Simulation summary

With r2SCAN, we obtain for Ba3MgNb2O9 (space group P-3m1) a volume of 13.7 Å³/atom. In experiments on Ba3MgNb2O9 (P-3m1), the volume is 13.64 Å³/atom (diffraction).

With PBEsol, we obtain for SrBaZr2O6 (space group P4/mmm) (uniaxial strain ε = -0.75% along [100]) a volume of 14.3 Å³/atom.

With r2SCAN, we obtain for ZrTiSi2O8 (space group P3) a lattice constant a of 5.291 Å, a lattice constant c of 9.586 Å, a density of 2.309 g/cm³ and a mean distance to the nearest neighbour of 1.706 Å.

Calculations on Cu2ScGaO4 (space group P-3m1) with PBEsol (remark: without LO-TO splitting) yield a highest zone-center phonon frequency of 749 cm-1.

Calculations on alpha-MoSi2 (space group I4/mmm) with MACE-MPA-0 (machine-learned potential) (remark: without LO-TO splitting) yield a highest zone-center phonon frequency of 387 cm-1. When it is measured, the highest zone-centre phonon is 440 cm⁻¹ (Raman scattering).

Calculations on brunogeierite (GeFe2O4) (biaxially strained by +1.2% in the (110) plane) with PBEsol yield a density of 5.628 g/cm³, a mean distance to the nearest neighbour of 1.879 Å, a shortest distance from Ge to its first shell of neighbours of 1.790 Å, a longest distance from Ge to its first shell of neighbours of 1.791 Å and a strain normal to the (110) plane of -1.414 %. When unstrained GeFe2O4 (brunogeierite, Fd-3m) is measured, the density is 5.51 g/cm³ (calculated from X-ray cell).

With PBEsol, we obtain for scheelite-type HfSiO4 a volume of 9.7 Å³/atom. When HfSiO4 (I41/amd) is measured, the volume is 10.73 Å³/atom (diffraction).

With PBE, we obtain for rocksalt PbSe (uniaxial strain ε = -2% along [111]) a lattice constant a of 6.206 Å, a density of 7.958 g/cm³, a mean distance to the nearest neighbour of 3.103 Å, a shortest distance from Se to its first shell of neighbours of 3.103 Å, a longest distance from Se to its first shell of neighbours of 3.103 Å and a mean transverse strain of 0.685 %. Experimentally, unstrained PbSe (Fm-3m) has a = 6.128 Å (powder diffraction file) and a density of 8120 kg/m³.

With GW (G0W0 from LDA), we obtain for Mg2PBr (space group P3m1) (-3.6% biaxial strain in the (0001) plane) a calculated band gap of 2.57 eV.

With PBE, we obtain for Fe9Pt2Ni (space group P4/mmm) (remark: doubtful) a lattice constant a of 4.003 Å, a lattice constant c of 9.439 Å and a mean distance from the Ni site to its 12 nearest neighbours of 2.598 Å.

With MACE-MPA-0 (machine-learned potential), we obtain for Na2SiBrI5 (space group I4mm) a lowest optical phonon at the zone centre (negative if imaginary) of -32.63 cm⁻¹.

Calculations on Cr2SnO5 (space group Cmc2_1) with PBE+U yield a formation energy of -2.01 eV/atom.

With PBE, we obtain for LaSc2SbO6 (space group R32) a hole mass (harmonic mean over directions) of 2.034 m_e.

With PBE+U, we obtain for SrCaTi2O6 (space group P4mm) (constrained to the SrPbTi2O6 lattice) a calculated band gap of 2.09 eV.

Calculations on ScPb2NbO6 (space group Pmm2) with HSEsol yield a calculated band gap of 3.43 eV. As measured, ScPb2NbO6 (alloy, Pm-3m) has a band gap of 3.2 eV (optical absorption edge).

With PBE, we obtain for NbTiSi2 (space group Cmmm) a volume of 15.3 Å³/atom.

With PBEsol, we obtain for a 2D slab of HfZrS4 (uniaxially strained by +0.8% along a shortest lattice vector) an electron affinity of 5.31 eV.

With LDA, we obtain for Mo2SSe2Te (space group P3m1) (biaxially strained by +1.5% in the (0001) plane) an energy relative to the unstrained cell of 6.281 meV/atom and a mean in-plane stress, positive in tension of 3.262 GPa.

Calculations on MnCl2 (space group C2/m) (applied [100]–[010] shear of +2.25%) with rev-vdW-DF2 yield a largest spin moment on one atom of 4.401 μB, an energy relative to the unstrained cell of 0.676 meV/atom and a shear stress of 0.433 GPa.

Calculations on Ru (biaxially strained by -3.6% in the (11-20) plane) with PBEsol yield a lowest optical phonon at the zone centre (negative if imaginary) of 219.8 cm⁻¹.

Calculations on AlB3N4 (space group Pmm2) (at 4.5 GPa) with rev-vdW-DF2 yield a mean electron effective mass of 0.90 m_e.

Calculations on CoIrNi2CuAl5 (space group Pm) with SevenNet-0 (machine-learned potential) yield a formation energy of -0.64 eV/atom.

With r2SCAN, we obtain for CaMg2Bi2 (space group P-3m1) a lowest optical phonon at the zone centre (negative if imaginary) of 58.58 cm⁻¹.

With PBE+U, we obtain for Eu2CoMoO6 (space group Immm) a calculated gap between filled and empty bands at the mesh's k-points, which can be wider than the band gap (0 if under 0.1 eV) of 0.39 eV.

Calculations on MoFe2B4 (space group Immm) (uniaxially strained by +1.5% along [001], zero transverse strain) with LDA (VWN) yield a density of states within about 0.2 eV of the Fermi level of 0.579 states/eV per atom, a spin polarisation near the Fermi level of -59.44 % and a largest spin moment on one atom of 0.689 μB.

With PBEsol, we obtain for InAlSb2 (space group P3m1) a volume of 31.8 Å³/atom.

Calculations on HfZrMo4N6 (space group P312) (+0.5% biaxial strain in the (0001) plane) with PET-OMAD-S (machine-learned potential) yield an energy relative to the unstrained cell of 0.855 meV/atom and a mean in-plane stress, positive in tension of 2.600 GPa.

With r2SCAN, we obtain for Hf2Ti3N5 (space group Immm) (-0.8% biaxial strain in the (001) plane) a density of states within about 0.2 eV of the Fermi level of 0.361 states/eV per atom, an energy relative to the unstrained cell of 2.411 meV/atom and a mean in-plane stress, positive in tension of -4.641 GPa.

Calculations on CuPt-ordered InAlP2 (space group R3m) (at 1 GPa) with HSE06@PBE yield a calculated smallest direct gap of 2.477 eV. Measurements on In0.5Al0.5P (zincblende random alloy, F-43m) find a smallest direct gap of 2.6 eV (film, low-temperature optical absorption).

Calculations on Te-I (uniaxial strain ε = +1.5% along [1-100]) with PBEsol (remark: without LO-TO splitting) yield a highest zone-center phonon frequency of 127 cm-1. As measured, unstrained Te (P3221) has a highest zone-centre phonon of 141 cm⁻¹ (Raman at room temperature).

With LDA, we obtain for CuPdOSe (space group Cm) a mean distance from the Cu site to its 3 nearest neighbours of 1.959 Å.

Calculations on PtCd2 (space group Fm-3m) with PBE yield a density of states within about 0.2 eV of the Fermi level of 0.305 states/eV per atom, a mean Fermi velocity of 10.92 10⁵ m/s, a shear modulus (Hill average) of 16.04 GPa, a Young's modulus (Hill average) of 45.33 GPa, an elastic constant C11 of 108.5 GPa and an elastic constant C12 of 76.44 GPa.